* CsMg4P3 (P4/mmm): DFT (r2SCAN) mass density 2.66 g cm⁻³, energy relative to competing phases -4 meV/atom, cohesive energy Ec 3.02 eV/atom
* BCoW (Pnma, no. 62): r2SCAN, intrinsic part, bands filled at 300 K SHC for spin along the spin-current direction (r2SCAN) 50 ħ/e S/cm, spin Hall conductivity (r2SCAN) -78 ħ/e S/cm
* In2LaPd2 (P21/m, no. 11): DFT (r2SCAN) bulk modulus B0 90 GPa
* rhombohedral Fe17Y2 (R-3m, no. 166): r2SCAN+DMFT at 600 K with a fixed double counting sensitivity of the electrical resistivity to a factor-of-ten decrease in the assumed scattering rate 5 %, κel (DMFT, PM phase, T = 600 K) 13.9 W m-1 K-1
* ScSb3Te6 (R-3m): r2SCAN+rVV10 lattice contribution to the thermal conductivity along a at room temperature (Boltzmann transport, r2SCAN functional) 1.91 W m-1 K-1, b-axis lattice thermal conductivity at room temperature from the Boltzmann transport equation with r2SCAN 1.91 W m-1 K-1, c-axis phonon thermal conductivity κph at room temperature (Boltzmann transport equation, r²SCAN meta-GGA) 0.63 W m-1 K-1, r2SCAN BTE mean free path Λ50 at 50% thermal conductivity accumulation at room temperature 34.3 nm, isotopically pure average lattice thermal conductivity at room temperature (r2SCAN, BTE) 1.49 W m-1 K-1, four-phonon scattering fraction for heat-carrying modes at room temperature from the Boltzmann transport equation with r2SCAN 6.9 %
* OsTaZr (P4/nmm, no. 129): DFT (r2SCAN) net magnetization 0.00 μ_B/atom
* orthorhombic holmium nickelate, (121) face: DFT (r2SCAN) E_vac − EF 5.99 eV
* BHf2Ir6 (Fm-3m, no. 225): Eliashberg theory (on r2SCAN's linear response, with PBEsol's spin-orbit correction) r2SCAN electronic specific heat coefficient γ, including any spin-orbit correction 8.64 mJ/(mol K²), anisotropic Eliashberg Tc (r2SCAN, with any spin-orbit correction) 0.0 K, λep (r2SCAN, with any SOC correction) 0.25, isotropic Eliashberg Tc (r2SCAN, SOC-corrected where applicable) 0.0 K, λ⟨ω²⟩ 99.1 meV², logarithmic average phonon frequency ω_log in r2SCAN, including any spin-orbit correction 16.9 meV
* potassium plumbate (Cmc21, no. 36): r2SCANh electronic part of the relative permittivity (εel) 3.26, frequency of the lowest-lying optic mode at the zone centre 77 1/cm, highest Γ-point phonon frequency including LO–TO splitting 634 1/cm
* O7PbTi3 (P21/m, no. 11): hybrid DFT (HSE06) net magnetization 0.00 μ_B/atom
* Cu3AsSe3S (Cm): hybrid DFT (HSE06) calculated energy band gap 0.52 eV
* CSi3Ti5 (P63/mcm, no. 193): DFT (r2SCAN) formation enthalpy -0.87 eV/atom
* defect chalcopyrite ZnGa2Te4 (I-4): DFT (r2SCAN) largest squared coupling factor of the longitudinal thickness mode 0.0 %, maximum longitudinal piezoelectric strain coefficient 0.9 pC/N, piezoelectric coefficient e33 along the direction of its maximum 0.04 C/m², maximum e31,f 0.04 C/m², largest g33 over all crystal orientations 8.7 mV m/N, maximum energy harvesting figure of merit e31,f²/ε 0.0 GPa
* Fe13Pt3 (Amm2, no. 38): DFT (r2SCAN) elastic shear modulus 64 GPa, E-modulus 173 GPa
* lanthanum copper oxysulfide (P4/nmm, no. 129): Boltzmann equation in r2SCAN mean relative phonon linewidth at room temperature (BTE, r2SCAN) 13.51 %
* BaCuS3Sc (Cmcm, no. 63): hybrid DFT (HSE06) calculated minimum direct energy gap 2.00 eV; vs measured: band gap 2.06 eV (powder, diffuse reflection spectroscopy)
* CaTlY (P63/mmc, no. 194): DFT (r2SCAN) volume per atom 29.0 A^3/atom
* PbZn2O4 (Imma): hybrid DFT (HSE06) net magnetization 0.00 μ_B/atom
* S2Sc4Te (Cmcm, no. 63): r2SCAN+rVV10 net magnetization 0.00 μ_B/atom
* Ga2PbTe (I-42d, no. 122): Boltzmann equation in r2SCAN+rVV10 ratio of coherence conductivity κc to total lattice thermal conductivity κL at room temperature (BTE with the r2SCAN functional) 1.77 %, mean relative phonon linewidth at room temperature (BTE, r2SCAN) 1.23 %
* Cd2S4Si (I-42m, no. 121): hybrid DFT (HSE06) calculated minimum direct energy gap 3.71 eV
* BaBi2Pd4 (I4/mcm, no. 140), (100) face: DFT (r2SCAN) specific surface energy 0.66 J/m^2
* O6PdV2 (P-1, no. 2), temperature: 300: Boltzmann equation in r2SCAN+U average lattice thermal conductivity at room temperature from the Boltzmann transport equation with r2SCAN+U 5.68 W m-1 K-1, lattice thermal conductivity κl along the lowest-conductivity direction, calculated with r²SCAN+U at room temperature 3.25 W m-1 K-1, r2SCAN+U anisotropy ratio (max/min) of the lattice thermal conductivity at room temperature 2.25, mean fractional phonon linewidth ⟨Γ/ω⟩ at room temperature from r²SCAN+U 2.5 %, proportion of κ_lat due to intermode phonon tunnelling at room temperature (Boltzmann transport, r²SCAN+U) 5.83 %
* CrVO4-type vanadium(III) phosphate (Cmcm, no. 63): r2SCAN+U net magnetization 0.00 μ_B/atom
* chalcopyrite GaAlAs2 (I-42d): DFT (r2SCAN) mass density 4.49 g cm⁻³, energy relative to competing phases 4 meV/atom, cohesive energy Ec 3.57 eV/atom
* ReTa3 (Fm-3m, no. 225): DFT (r2SCAN) volume per atom 16.9 A^3/atom
* W7Zr (Im-3m, no. 229): DFT (r2SCAN) elastic shear modulus 127 GPa, E-modulus 332 GPa
* barium germanate (P-1, no. 2): hybrid DFT (HSE06) calculated minimum direct energy gap 5.14 eV
* In2Te8Zn5 (C2, no. 5): hybrid DFT (HSE06) formation enthalpy -0.55 eV/atom
* Fe10ScSi2 (Immm, no. 71): DFT (r2SCAN) maximum local moment m_max 2.81 Bohr magnetons, saturation magnetisation μ_0M_s 1.69 T, abs((N_↑ − N_↓)/(N_↑ + N_↓)) at EF 17 %, energy by which FM order is favored over the best competing order 156 meV per magnetic atom
* Ag2PdY (I4/mmm, no. 139): Meep, on r2SCAN wire-grid ER (365 nm) 28.1 dB, transmittance of the wire-grid polarizer at 365 nm 66 %
* AlBa3P3 (Cmce, no. 64): strained cells' stresses (r2SCAN) input longitudinal modulus for the AMSET calculation 71 GPa